ZnBeBPN4 (No. 82) by DD-RSH-CAM with spin-orbit coupling -> calculated band gap 5.73 eV
NiBBi (No. 2) by r2SCAN+rVV10 -> calculated band gap 0.00 eV
PbHg2O2 (R-3m) by r2SCANh -> calculated band gap 0.87 eV
delafossite copper scandium oxide (No. 166) by r2SCANh -> calculated band gap 3.28 eV; vs lab value: optical gap 3.88 eV (3-layer polytype, powder, UV-vis absorption spectra)